Calculated properties

According to SevenNet-l3i5 (machine-learned potential), open-framework silicon (Si24) (under uniaxial strain of +0.8% in the [010] direction) has an energy relative to the unstrained cell of 0.533 meV/atom and a uniaxial stress, positive in tension of 0.971 GPa.
According to HSE06+D3(BJ), tetradymite-type Bi2Se2Te (+1.2% shear, axes [1-100] and [11-20]) has a calculated smallest direct gap of 1.026 eV, an energy relative to the unstrained cell of 0.425 meV/atom and a shear stress of 0.393 GPa. In experiments on unstrained Bi2Se2Te (alloy, R-3m), the band gap is 0.25 eV (ARPES at 10-80 K).
At the PBEsol level, TaNbMn intermetallic [Imma] shows a density of states within about 0.2 eV of the Fermi level of 0.926 states/eV per atom, a spin polarisation near the Fermi level of 15.90 % and a largest spin moment on one atom of 0.813 μB.
At the r2SCAN level, ZnIn2S2Se2 [P1] (remark: without LO-TO splitting) shows a top optical phonon of 315 cm-1.
According to r2SCAN, LuTiNO2 [I2_12_12_1] (with the lattice vectors of LaTiNO2) has a mean electronic relative permittivity of 7.227 and a long-wavelength refractive index (mean over directions) of 2.688.
At the BLYP level, LaRuNi [Imma] (remark: doubtful: it includes the strain energy of another functional's geometry) shows an energy of formation of -0.3 eV/atom.
According to PBEsol, MgBeZn2S4 (magnesium beryllium zinc sulfide) [R3m] (remark: without LO-TO splitting) has a top optical phonon of 598 cm-1.
According to r2SCAN, Pd5In [P-62m] has a volume of 16 Å³/atom.
According to r2SCAN+SOC, VMoC2 (vanadium molybdenum carbide) [R3m] has a density of states within about 0.2 eV of the Fermi level of 0.482 states/eV per atom and a mean Fermi velocity of 3.757 10⁵ m/s.
According to rVV10, 2H-WSe2 [P63/mmc] has a calculated band gap of 0.9 eV. Experimentally, it has a band gap of 1.2 eV (indirect).
According to r2SCAN+SOC, Nb2W intermetallic [I4/mmm] has a density of states within about 0.2 eV of the Fermi level of 0.962 states/eV per atom and a mean Fermi velocity of 5.212 10⁵ m/s.
At the MACE-MPA-0 (machine-learned potential) level, KAuO (potassium gold oxide) [I4/mmm] shows a bulk modulus of 32 GPa.
According to r2SCAN, Ga3BN3P [P3m1] has a lowest optical phonon at the zone centre (negative if imaginary) of 102.8 cm⁻¹.
At the MACE-MPA-0 (machine-learned potential) level, GaB2N3 [P3m1] shows a volume of 8 Å³/atom.
At the MACE-MPA-0 (machine-learned potential) level, Co3Pt6NiPd2 intermetallic [P-1] shows a volume of 14 Å³/atom.
According to PET-OMat-S (machine-learned potential), TaVIr2O8 [Immm] (-1% biaxial strain in the (001) plane) (remark: without LO-TO splitting) has a top optical phonon of 814 cm-1.
At the PET-OMat-S (machine-learned potential) level, Ru3CoNi2 intermetallic [Pmmm] shows a volume of 12 Å³/atom.
At the PBEsol level, ZnGa2STe2Se [P1] shows a hole mass (harmonic mean over directions) of 0.217 m_e, a shear modulus (Hill average) of 23.19 GPa, a Young's modulus (Hill average) of 58.20 GPa, a highest zone-centre vibration of the computed cell of 312.9 cm⁻¹, an energy of mixing from ZnGa2SSe3 and ZnGa2STe3 in the P1 structure of 12.90 meV/atom and a Poisson's ratio (Hill average) of 0.255.
At the LAK level, Mg2BN2Br [C2/c] shows a volume of 16 Å³/atom.
At the PBEsol level, Be2SSe [P-4m2] shows a volume of 16 Å³/atom.
At the HSE06 level, CaZnOTe [P63mc] shows a lowest optical phonon at the zone centre (negative if imaginary) of 39.97 cm⁻¹.
According to PBEsol, GaInS2 (gallium indium sulfide) [R3m] has a hole mass (harmonic mean over directions) of 0.425 m_e.
At the TASK level, hexagonal lithium phosphide [P6_3/mmc] (at p = 6 GPa) shows a calculated smallest direct gap of 3.104 eV.
According to PET-OMat-S (machine-learned potential), ZrSiC2 [P63mc] has a lowest optical phonon at the zone centre (negative if imaginary) of 62.74 cm⁻¹.
According to PET-OMAD-S (machine-learned potential), Si5CGe4 [I-4m2] (remark: without LO-TO splitting) has a top optical phonon of 543 cm-1.
According to rVV10, GeBi2SeTe3 [R3m] ((11-20)-plane biaxial strain: +3.6%) has a lowest optical phonon at the zone centre (negative if imaginary) of 19.91 cm⁻¹.
At the HSE06 level, Ag2Ga2SSe3 [C2] (+1.6% biaxial strain in the (001) plane) shows a volume of 25 Å³/atom.
According to r2SCAN, Zn6Se2Te3S [C2] has a density of states within about 0.4 eV of the Fermi level of 0.186 states/eV per atom.
At the AM05 level, Zr2InN (zirconium indium nitride) [R3m] shows an energy of formation of -1.3 eV/atom.
At the PBEsol level, Zr2RuHg intermetallic [P4/mmm] (with the lattice vectors of Zr2RuZn) shows a lowest optical phonon at the zone centre (negative if imaginary) of 103.3 cm⁻¹.
According to HSE12, Ba2Ag3Ga intermetallic [Pmm2] has a calculated band gap of 0.0 eV.
According to PBEsol, LuOH [R-3m] has a mean electron mass of 0.69 m_e.